Calculated properties

crystal & space group & system & functional & remark & result & experimental value \\
\hline
wurtzite InAs(11-20) & - & 4.3 Å thick layer & PBEsol+D3(BJ) & - & calculated VBM–CBM gap 1.77 eV & InAs (wurtzite, P63mc): band gap 0.44 eV (nanostructure, 300 K, polarized photocurrent spectroscopy) \\
monoclinic Mo$_{2}$Nb$_{2}$S$_{3}$Se$_{2}$Te$_{3}$ & Pm & - & DFT-LDA & doubtful: it includes the strain energy of another functional's geometry & formation energy -0.77 eV per atom & - \\
rhombohedral Ga$_{2}$NP & R3m & - & GGA-PBEsol & - & cell volume per atom 15.6 Å³ per atom & - \\
tetragonal Al$_{5}$Ni$_{4}$Co(110) & P4/m & 13.7 Å thick layer & GGA-PBE & - & E$_{vac}$ − E$_{F}$ 4.26 eV & - \\